Calculated properties

Compound & Symmetry & Case & observed & Method & Remark & Calculated lowest direct bandgap [eV] \\
\hline
Mo4S3Se4Te & Pm & +0.5% uniaxial strain along [010] & - & HSE06@PBE & - & 1.575 \\
In2GaP3 & I-4m2 & -3% biaxial strain in the (110) plane & - & rVV10 & - & 0.759 \\
beta-InSe & - & +1.6% equibiaxial strain in (0001) & InSe (P63/mmc): band gap = 1.34 eV (as the energy of the lowest free exciton, at 17 K, by optical absorption, on a single crystal) & PBE+D3(BJ) & doubtful: the gap is so narrow that the bands may be crossed or inverted & 0.072 \\
tetragonal YGaN$_2$ & P$\bar{4}$m2 & constrained to the InGaN$_2$ lattice & - & r²SCAN & - & 2.340 \\
tetragonal CsBrF & I4/mmm & +1.5% equibiaxial strain in (001) & - & WC & - & 2.704 \\
tetragonal RbLaSn$_2$O$_6$ & P4/mmm & - & - & HSE06@PBE & - & 3.510 \\
monoclinic GaB$_5$N$_3$Sb$_3$ & C2 & - & - & HSE06@PBE & - & 1.351 \\
tetragonal HfTiO$_4$ & P$\bar{4}$2$_1$m & under uniaxial strain of +1% in the [100] direction & - & GGA-PBEsol & - & 2.422 \\
monoclinic GeSiN$_2$O & Cc & at 6 gigapascals & - & PBE0 & - & 6.389 \\
trigonal TiSSe & P3m1 & constrained to the HfSSe lattice & - & r²SCAN+rVV10 & - & 0.505 \\
wurtzite MgO & P6$_3$mc & at 6 gigapascals & MgO (Fm-3m) at ambient pressure: band gap = 7.8 eV (direct) & PBEsol+D3 & - & 3.478 \\
Ba1 Ce1 Na1 O6 Sb1 & F$\bar{4}$3m & - & - & r²SCANh & - & 3.424 \\
orthorhombic Hf$_3$ZrO$_8$ & Cmmm & at 10 gigapascals & - & PBE0@PBE & - & 6.231 \\
Pb4SSeTe2 & R3m, #160 & - & - & LDA & - & 0.316 \\
trigonal Ga$_4$Se$_3$S & P3m1 & - & - & LDA & - & 0.742 \\
tetragonal AlInN$_2$ & P4/nmm & constrained to the ScInN$_2$ lattice & Al0.5In0.5N (alloy, wurtzite, P63mc): optical gap = 2.56 eV (film, sputtered on sapphire, degenerate n-type 10^20-10^21 cm-3, Burstein-Moss shifted) & HSE & - & 1.401 \\
cubic Cs$_2$PtH$_6$ & Fm$\bar{3}$m & - & - & RPBE & - & 4.054 \\
trigonal GaBP$_2$ & P3m1 & -0.8% equibiaxial strain in (0001) & - & HSE06@PBE & - & 1.937 \\
ZnTe & F-43m & - & band gap = 2.3 eV (bulk) & LDA (VWN) & - & 0.837 \\
cubic SrTiO3 & Pm-3m & +2% uniaxial strain along [001], other dimensions held & unstrained SrTiO3 (cubic perovskite, Pm-3m): smallest direct gap = 3.75 eV (Γ-Γ) & GGA-PBE & - & 2.164 \\
monoclinic Ge$_3$Si$_3$N$_8$ & Cc & +2.4% equibiaxial strain in (001) & - & HSE06@PBE & - & 4.170 \\
chalcopyrite ZnGeP$_2$ & I$\bar{4}$2d & +1.5% strain along the [001] axis, no transverse cell relaxation & unstrained ZnGeP2 (chalcopyrite, I-42d): smallest direct gap = 2.34 eV (298 K, at Gamma) & optB88-vdW & - & 0.929 \\
trigonal Cd$_3$Mg$_3$SSe$_5$ & P3m1 & - & - & LAK & - & 1.924 \\
monoclinic Mo$_2$S$_3$Se & P2$_1$/m & - & - & HSE & - & 1.887 \\
InGaAlP3 & Imm2 & +3% biaxial strain in the (001) plane & - & PBE0@PBE & - & 2.438 \\
trigonal Rb$_4$GaVF$_{12}$ & P$\bar{3}$m1 & under uniaxial strain of -1.5% in the [0001] direction & - & GGA-PBEsol & doubtful & 1.210 \\
Sr2TiSnO6 & I4/m & at 8 GPa & - & HSE & - & 4.858 \\
W2TeO9 & Cmmm & - & - & GW (G0W0@PBE) & - & 2.180 \\
gamma-P3N5 & Imm2 & -3.6% biaxial strain in the (001) plane & - & GGA-PBE & - & 3.068 \\
monoclinic GaAlO$_3$ & Cm & - & GaAlO3 (alloy, R-3c): band gap = 6.45 eV (film, XPS energy-loss onset) & GGA-PBEsol & - & 3.299 \\
monoclinic HfZrSe$_4$ & C2/m & - & - & HSE & doubtful: the step to a band edge, which was taken from another method's bands, may not hold here & 0.783 \\
orthorhombic GeSe & - & - & smallest direct gap = 1.15 eV (single crystal, room-temperature absorption) & HSEsol & - & 1.439 \\